r²SCAN+rVV10 run on C12H12CdO6 (C2221) finished: E_form = -0.5 eV per atom
r²SCAN+U run on Mg30CoHfO32 (P4/mmm) finished: number of electrons in occupied 3d states per Co atom = 7.9, cobalt 3d band centre (filled states only, valence band top at zero) = -2.54 eV, number of electrons in occupied 5d states per Hf atom = 2.4, hafnium 5d band centre (filled states only, valence band top at zero) = -5.86 eV, number of electrons in occupied 2p states per O atom = 5.5, oxygen 2p band centre (filled states only, valence band top at zero) = -7.10 eV
r²SCAN+U run on Ca3Fe2Mo2O12 (P1) finished: Pugh's ratio B/G = 1.93, vl = 7.45 km/s, transverse elastic wave velocity vt = 4.12 km/s, Debye sound velocity vD = 4.60 km/s, θD = 601 K, minimal lattice thermal conductivity (k_min) = 1.7 W/m·K
r²SCAN+U run on Sr3CaCoO6 (R-3c) finished: number of electrons in occupied 3d states per Co atom = 6.9, cobalt 3d band centre (filled states only, valence band top at zero) = -3.33 eV, number of electrons in occupied 2p states per O atom = 5.2, oxygen 2p band centre (filled states only, valence band top at zero) = -1.67 eV
r2SCAN meta-GGA run on clinocervantite (SbO2) finished: computed logarithmic volume derivative of the minimum direct bandgap = -5.67 eV, inverse volume compressibility = 95.4 GPa [observed: bulk modulus 105 GPa (powder, 296 K, synchrotron XRD in a diamond anvil cell)]
r2SCAN meta-GGA run on Na2WO2F4 (Pbcn) finished: E_form = -2.8 eV per atom
r2SCAN meta-GGA run on Ti4AuSiC2 (P-6m2) finished: average atomic basin volume of titanium from Bader analysis = 9.2 Å³, average atomic basin volume of gold from Bader analysis = 23.6 Å³, average atomic basin volume of silicon from Bader analysis = 20.7 Å³, average atomic basin volume of carbon from Bader analysis = 12.8 Å³
r2SCAN meta-GGA run on Y3CBi (Cmmm) finished: optical reflectivity R at 450 nm = 39 %, optical reflectivity R at 550 nm = 38 %, optical reflectivity R at 633 nm = 39 %, optical reflectivity R at 650 nm = 39 %
HSE06 hybrid DFT run on schmitterite (UTeO5) (Pbcm) finished: computed smallest direct band-gap energy Eg,dir = 3.89 eV, computed band gap including spin-orbit coupling = 3.62 eV, computed lowest direct bandgap including spin-orbit interaction = 3.65 eV
r2SCAN meta-GGA run on Gd3TaO7 (P-1) finished: modulus of rigidity (G) = 83.4 GPa, Young's modulus = 214 GPa, Poisson's coefficient ν = 0.28, theoretical density = 8.39 g/cc, inverse volume compressibility = 161 GPa, universal anisotropy index (5G_V/GR + KV/KR − 6) = 0.19
r2SCAN meta-GGA run on Sc3Rh4Si4 (Immm) finished: electric field gradient (EFG) Vzz at rhodium nuclei = -7.44 ×10²¹ V/m², asymmetry parameter of the electric field gradient at Rh = 0.56
r2SCAN meta-GGA run on Pd5AgZn4 (P4/mmm) finished: real part of the dielectric function at 633 nm = -7.8, imaginary permittivity ε″ at 633 nm = 13
r2SCAN meta-GGA run on Ti3Fe2Ni (P4/mmm) finished: optical reflectivity R at 450 nm = 48 %, optical reflectivity R at 550 nm = 49 %, optical reflectivity R at 633 nm = 53 %, optical reflectivity R at 650 nm = 54 %
r2SCAN meta-GGA run on Ti4Ru5Ga (P4/mmm) finished: density of states at the Fermi level = 0.21 per eV per atom
r2SCAN meta-GGA run on Fe3Al (Fm-3m) finished: μ_Al = -0.11 μ_B
HSE06 hybrid DFT run on MnVF4 (Cmmm) finished: computed bandgap energy = 3.0 eV